Computed values

The (010) surface plane of In3P2As (Imm2, orthorhombic) (6.4 Å thick film) was studied in HSE06 hybrid DFT, where its calculated energy band gap equals 1.1 eV.
The (10-10) surface plane of wurtzite GaP (6.7 Å thick film) was studied in HSE06@PBE, where its calculated energy band gap equals 2.3 eV. When GaP (P63mc) is measured, the band gap is 2.19 eV (nanostructure, film, 10 K, photoluminescence excitation).
The (11-20) surface plane of CuPt-ordered GaP0.5As0.5 (7.8 Å thick film) was studied in HSE06@PBE, where its calculated energy band gap equals 1.7 eV. Experiment gives bulk GaP0.5As0.5 (alloy, F-43m) a band gap of 2.0 eV (300 K).
Within HSE06+D3(BJ), a two-dimensional structure of rhombohedral Sb2Se3 (1 ML) is found to have a calculated energy band gap of 1.0 eV. In experiments on bulk Sb2Se3 (Pnma), the band gap is 1.2 eV (300 K).
Within HSE06@PBE, a sheet of β-PbO (Pbcm) (2 layers) is found to have a calculated energy band gap of 3.4 eV. Experiment gives bulk PbO (β-PbO massicot, orthorhombic, Pbcm) a band gap of 2.7 eV.
Within revPBE, the (100) surface plane of palladium platinum silicide PdPtSi2 (Pmn2_1, orthorhombic) (3.6 Å thick film) is found to have a calculated energy band gap of 0.0 eV.
PbSn3O4 (Amm2) was studied in DFT-LDA (remark: doubtful: the gap is so narrow that the bands may be crossed or inverted), where its calculated energy band gap equals 0.0 eV.
Within HSE06@PBE, the (010) surface plane of AlGa2PAs2 (Imm2, orthorhombic) (11.9 Å thick film) is found to have a calculated energy band gap of 1.6 eV.
Within DFT (PBEsol), the (010) surface plane of indium aluminum gallium sulfide InAlGa2S6 (Cm, monoclinic) (5.5 Å thick film) is found to have a calculated energy band gap of 1.6 eV.
Within TPSS, ordered Sn0.5Si0.5O2 (Fmmm, orthorhombic) is found to have a calculated energy band gap of 2.6 eV.
The (100) surface plane of ordered In0.2Ga0.8As (Imm2, orthorhombic) (6.2 Å thick film) was studied in WC, where its calculated energy band gap equals 0.4 eV. In the lab, In0.2Ga0.8As (alloy, F-43m) shows a band gap of 1.13 eV (film, 300 K, direct; epitaxial single crystal on (100) GaAs, n = 1e17-1e18 cm-3, electroreflectance).
A two-dimensional structure of WSeTe (P-3m1, trigonal) (1 ML) was studied in HSE06@PBE, where its calculated energy band gap equals 1.9 eV.